DFT results

| compound | space group | system | method | volume [Å³ per atom] | experimental value |
|---|---|---|---|---|---|
| trigonal Al2Ni | P-3m1 | - | MEAM (force field) | 14.1 | - |
| rock salt TiN | Fm-3m | biaxially strained by +1.5% in the (110) plane | GFN1-xTB (tight binding) | 9.3 | unstrained TiN (Fm-3m): volume = 9.51 Å³/atom (diffraction) |
| tetragonal Pd6FeMn | P4/mmm | - | DFT-PBEsol | 14.1 | - |
| α-CsCl | Pm-3m | biaxially strained by -1.5% in the (001) plane | DFT-PBE | 36.2 | unstrained CsCl (Pm-3m): volume = 35.04 Å³/atom (diffraction) |
| fcc Au | - | - | DFT (LDA) | 16.7 | volume = 16.96 Å³/atom (diffraction) |
| Pt2Ni2SiGe3 | Pm | - | DFT-PBE | 15.1 | - |
| rhombohedral AlP | R-3m | - | PBE+D3(BJ) | 20.8 | - |
| SrCr4O9 | Pmmn | - | PBE+U | 11.8 | - |
| rhombohedral AlLaH6 | R-3m | - | rSCAN | 9.6 | - |
| tetragonal TiPbO3 | - | biaxially strained by -2.4% in the (100) plane | DFT-PBE | 13.6 | unstrained TiPbO3 (P4mm): volume = 12.66 Å³/atom (90 K, diffraction) |
| NaBiO3 | R3c | started as R3c | DFT-PBEsol | 13.3 | NaBiO3 (R-3): volume = 14.31 Å³/atom (diffraction) |
| orthorhombic SnSi2O6 | C222 | - | DFT-PBE | 16.5 | - |